{"formula": "beta-PbO₂", "case": "at 1.5 GPa", "xc": "WC", "mean atomic volume [A^3/atom]": 15, "observed": "PbO2 (P42/mnm) at ambient pressure: volume 13.88 Å³/atom (diffraction)"}
{"formula": "VCoSi", "sg": "F-43m", "xc": "PET-OMat-S (machine-learned potential)", "mean atomic volume [A^3/atom]": 13, "observed": "VCoSi (Pnma): volume 12.23 Å³/atom (293 K, diffraction)"}
{"formula": "hcp Sc", "case": "uniaxial strain ε = -3% along [0001]", "xc": "r²SCAN", "mean atomic volume [A^3/atom]": 24, "observed": "unstrained Sc (P63/mmc): volume 25.00 Å³/atom (diffraction)"}
{"formula": "Ti2CuGa", "sg": "P4/mmm", "xc": "GGA-PBE", "mean atomic volume [A^3/atom]": 15}
{"formula": "MgZnSe₂", "sg": "P3m1", "case": "(0001) in-plane biaxial strain of +2%", "xc": "PBEsol+D3", "mean atomic volume [A^3/atom]": 25}
{"formula": "MoSeTe", "sg": "R3m", "xc": "LDA", "mean atomic volume [A^3/atom]": 21}
{"formula": "wurtzite AlN", "sg": "P6₃mc", "case": "at 5 GPa", "xc": "AM05", "mean atomic volume [A^3/atom]": 10, "observed": "AlN (P63mc) at ambient pressure: volume 10.43 Å³/atom (diffraction)"}
{"formula": "Na₂Te", "sg": "Fm-3m", "xc": "GGA-PBEsol", "mean atomic volume [A^3/atom]": 32, "observed": "volume 32.60 Å³/atom (diffraction)"}
{"formula": "Nb₃VN₄", "sg": "P-6m2", "xc": "GGA-PBEsol", "mean atomic volume [A^3/atom]": 10}
{"formula": "wurtzite CdTe", "xc": "GGA-PBEsol", "mean atomic volume [A^3/atom]": 34, "observed": "CdTe (F-43m): volume 34.01 Å³/atom (diffraction)"}
{"formula": "zinc-blende CdS", "sg": "F-43m", "case": "(111) in-plane biaxial strain of -0.75%", "xc": "LDA", "mean atomic volume [A^3/atom]": 24, "observed": "unstrained CdS (F-43m): volume 24.81 Å³/atom (diffraction)"}
{"formula": "rock-salt TiN", "sg": "Fm-3m", "case": "+0.8% uniaxial strain along [111]", "xc": "r²SCAN", "mean atomic volume [A^3/atom]": 10, "observed": "unstrained TiN (Fm-3m): volume 9.49 Å³/atom (diffraction)"}